First-principles data

Calculations on Al3B2NP4 (R3m) (on the lattice of Ga3B2NP4) with HISS yield a theoretical lowest direct band-gap energy E_dir of 1.397 eV.

With ωB97X, we obtain for Cu2MgSiS4 (I-42m, tetragonal) (+2.25% biaxial (001) strain at constant perpendicular cell length) a theoretical lowest direct band-gap energy E_dir of 7.514 eV. In the lab, unstrained Cu2MgSiS4 (Pmn21) shows a band gap of 3.2 eV (powder, UV/Vis/NIR diffuse reflectance).

Calculations on Al2Ga2N3Sb (C2, monoclinic) with HSE (remark: doubtful) yield a theoretical lowest direct band-gap energy E_dir of 0.549 eV.

Calculations on RbZnInBr6 (P312) with PBEsol+D3(BJ) yield a theoretical lowest direct band-gap energy E_dir of 2.802 eV.